PBEsol run on L12 TiPt3 (Pm-3m), biaxial ε∥ = +1.2%, (001) plane finished: atomic volume = 15.0 A^3/atom [lab value: unstrained TiPt3 (Pm-3m): volume 14.80 Å³/atom (diffraction)]
r2SCAN run on Zr2W2C3 (R3m), -0.5% biaxial strain in the (0001) plane finished: atomic volume = 12.6 A^3/atom
LDA run on MgCdZnO3 (Cm), biaxial ε∥ = +0.5%, (001) plane finished: atomic volume = 13.0 A^3/atom
PBE run on Mg3AsBi (Cmme) finished: atomic volume = 27.3 A^3/atom
PBEsol run on RuCo2Pt3Ni2 (P4mm) finished: atomic volume = 12.6 A^3/atom
r2SCAN run on InSn (Cmme), at 0.5 GPa finished: atomic volume = 26.7 A^3/atom
PBE run on Cr8PdGe2Sb4 (I-42m) finished: atomic volume = 15.7 A^3/atom
r2SCAN run on GaN finished: atomic volume = 11.4 A^3/atom [lab value: volume 11.52 Å³/atom (diffraction)]
PBEsol run on Heusler Ru2HfSn (Fm-3m) finished: atomic volume = 16.1 A^3/atom
PET-OMat-S (machine-learned potential) run on Nb3P (I-42m), at 10 GPa finished: atomic volume = 15.9 A^3/atom
PBE run on CuAu-ordered GaAlAs2 (P-4m2), +1% biaxial strain in the (001) plane finished: atomic volume = 23.9 A^3/atom
rigid-ion Morse (force field) run on Mg2TiO4 (P4122), -4.5% biaxial strain in the (001) plane finished: atomic volume = 10.5 A^3/atom
PET-OMat-S (machine-learned potential) run on Bi2ScAlO6 (P4/mmm) finished: atomic volume = 12.2 A^3/atom
PBE run on Heusler ScCu2In finished: atomic volume = 16.6 A^3/atom [lab value: volume 16.09 Å³/atom (diffraction)]
PET-OMAD-S (machine-learned potential) run on Y2Re4SiGeC2 (Amm2), at 12 GPa finished: atomic volume = 14.7 A^3/atom
PBEsol run on Pt3Ge2 (Cmcm), ε_[010] = +2.4%, uniaxial finished: atomic volume = 16.1 A^3/atom [lab value: unstrained Pt3Ge2 (Pnma): volume 15.83 Å³/atom (diffraction)]
PET-OMat-S (machine-learned potential) run on TaNbC (P3m1) finished: atomic volume = 14.1 A^3/atom
LDA run on NbBi (I41md), biaxial ε∥ = +0.8%, (001) plane finished: atomic volume = 22.5 A^3/atom
r2SCAN run on ZrO2 (Pbcn) finished: atomic volume = 12.4 A^3/atom [lab value: ZrO2 (P21/c): volume 11.88 Å³/atom (diffraction)]
PBE run on TiTaSiGe (Pmmm), biaxial ε∥ = -1%, (010) plane finished: atomic volume = 15.7 A^3/atom
PET-OMat-S (machine-learned potential) run on Pd2Ag7Cu3Sn4 (Pm), ε_[001] = -3.6%, uniaxial finished: atomic volume = 17.6 A^3/atom
BLYP run on TaMoN2 (P-6m2), pressurized to 4 GPa finished: atomic volume = 10.8 A^3/atom
PBEsol run on Pd2HgAg (C2/m), biaxial ε∥ = -2%, (010) plane finished: atomic volume = 16.0 A^3/atom
MACE-MPA-0+D3(BJ) (machine-learned potential) run on In2S3 (Cc) finished: atomic volume = 25.0 A^3/atom [lab value: In2S3 (R-3c): volume 21.83 Å³/atom (diffraction)]